Mg2BN2Cl (Pbca): calculated and measured properties

Volume. Experiment gives 14.26 Å³/atom (diffraction). Calculations give 14.25 Å³/atom with r²SCAN.